DFT results

[rev-vdW-DF2] SnO2 (space group P-3m1, No. 164): theoretical direct gap Eg,dir = 1.721 eV [observed: SnO2 (P42/mnm): band gap = 3.6 eV (n-type)]
[DFT-PBEsol] MoHf3Si2 (space group Cmmm, No. 65): bulk elastic modulus = 160 GPa
[DFT-HSE06] AlTlZnSeTe3 (space group P1, No. 1): theoretical band-gap energy = 1.06 eV
[DFT (LDA)] CoPt2Ni (space group P2/m), +2.4% biaxial strain in the (001) plane, other dimensions held: magnetic moment per atom = 0.78 Bohr magnetons per atom
[rev-vdW-DF2] NiMnTaTi (space group F-43m, No. 216): atomic volume = 13.7 Å³/atom
[DFT-HSE06] Al4S4TeSe (space group Imm2, No. 44): theoretical direct gap Eg,dir = 3.668 eV
[DFT (LDA)] pseudocubic Si3P4 (space group P-43m), +0.75% biaxial strain in the (110) plane: theoretical direct gap Eg,dir = 0.430 eV
[r²SCAN+rVV10] ScN (space group P-6m2, No. 187): atomic volume = 11.6 Å³/atom [observed: ScN (Fm-3m): volume = 10.94 Å³/atom (diffraction)]